fluorite CaF₂, +0.5% [001] uniaxial strain by MACE-MPA-0 (machine-learned potential) (remark: without LO-TO splitting) -> highest optical phonon frequency at Γ 289 cm⁻¹ [measured: unstrained CaF2 (fluorite, Fm-3m): highest zone-centre phonon 323 cm⁻¹ (single crystal, 300 K, Raman spectroscopy)]
Ru₂GeSi (P2₁/m) by PET-OMat-S (machine-learned potential) (remark: without LO-TO splitting) -> highest optical phonon frequency at Γ 384 cm⁻¹
beta-cristobalite SiO₂ (Fd-3m), +0.5% isotropic strain within the (111) plane by PET-OMAD-S+D3(BJ) (machine-learned potential) (remark: without LO-TO splitting) -> highest optical phonon frequency at Γ 1178 cm⁻¹ [measured: unstrained SiO2 (P42/mnm): highest zone-centre phonon 966.2 cm⁻¹ (Raman)]
HfSnS₄ (P-3m1) by PBE+D3(BJ) (remark: without LO-TO splitting) -> highest optical phonon frequency at Γ 356 cm⁻¹
GeSi₃ (C2) by Tersoff (force field) (remark: without LO-TO splitting) -> highest optical phonon frequency at Γ 563 cm⁻¹ [measured: Si0.75Ge0.25 (diamond-type random alloy, Fd-3m): highest zone-centre phonon 502 cm⁻¹ (film, 300 K, Raman scattering)]
anatase TiO₂, +2.4% axial strain along [001] at fixed cross-section by DFT (PBEsol) (remark: without LO-TO splitting) -> highest optical phonon frequency at Γ 609 cm⁻¹ [measured: unstrained TiO2 (anatase, I41/amd): highest zone-centre phonon 639 cm⁻¹ (powder, Raman)]
KAl₂Ga (F-43m) by PET-MAD-S 1.6 (machine-learned potential) (remark: without LO-TO splitting) -> highest optical phonon frequency at Γ 233 cm⁻¹
AgCuAl₂ (Cm) by EAM (force field) (remark: doubtful: it relaxed to a cell whose proportions differ from the given one's by over 8%; without LO-TO splitting) -> highest optical phonon frequency at Γ 290 cm⁻¹
TiMoN₂ (P6₃/mmc) by DFT (PBE) (remark: without LO-TO splitting) -> highest optical phonon frequency at Γ 596 cm⁻¹
InSe, atomically thin sheet by PET-MAD-S 1.6 (machine-learned potential) (remark: without LO-TO splitting) -> highest optical phonon frequency at Γ 230 cm⁻¹
MnBi₂Se₄, atomically thin sheet by DFT (PBEsol) (remark: without LO-TO splitting) -> highest optical phonon frequency at Γ 190 cm⁻¹
D019 Ti3Ga (P63/mmc), +1.5% uniaxial strain along [11-20] by r2SCAN meta-GGA (remark: without LO-TO splitting) -> highest optical phonon frequency at Γ 292 cm⁻¹